Calculated properties

Crystal  Symmetry  Case  lab value  Method  Result
tetragonal AgZn<sub>2</sub>InSe<sub>4</sub>  #121  -  -  r2SCAN+rVV10  magnetic moment 0.00 μB per atom
brownmillerite Sr2In2O5  Ima2  -  -  DFT-HSE06  formation energy -2.15 eV per atom
monoclinic Li<sub>3</sub>FeAl<sub>2</sub>O<sub>6</sub>  #12  -  -  r2SCAN+U  theoretical band gap 2.74 eV
tetragonal FeRh<sub>3</sub>Al<sub>4</sub>  #123  -  -  DFT-r2SCAN  volume 12.9 Å³ per atom
stannite Cu<sub>2</sub>MgSnS<sub>4</sub>  -  -  -  derived from AFQMC on cohesion (with the RPA's size correction)  correlation contribution to the cohesive energy 1.68 eV per atom
tetragonal ordered Mg<sub>0.5</sub>Hg<sub>0.25</sub>Zn<sub>0.25</sub>S  #121  -  -  r2SCAN+rVV10  volume 22.3 Å³ per atom
pyrite-type MgTe2  Pa-3  -  -  diffusion Monte Carlo on cohesion (with LDA's fixed nodes)  cohesive energy by diffusion Monte Carlo 2.86 eV per atom
tetragonal Mn<sub>2</sub>Ga<sub>3</sub>  #83  (100) slab  -  DFT-r2SCAN  work function 4.65 eV
triclinic FeWO<sub>4</sub>  #2  -  FeWO4 (P2/c): volume = 11.66 Å³/atom (diffraction)  DFT-HSE06  volume 11.2 Å³ per atom
trigonal Sr<sub>2</sub>MgH<sub>6</sub>  #164  -  -  DFT-r2SCAN  bulk modulus 47 GPa
WAl4  Cm  (010) surface  -  DFT-r2SCAN  surface energy 1.61 J/m²
Tutton salt Cs<sub>2</sub>Mg(SO<sub>4</sub>)<sub>2</sub>·6H<sub>2</sub>O  -  -  -  r2SCAN+U+rVV10  bulk modulus 29 GPa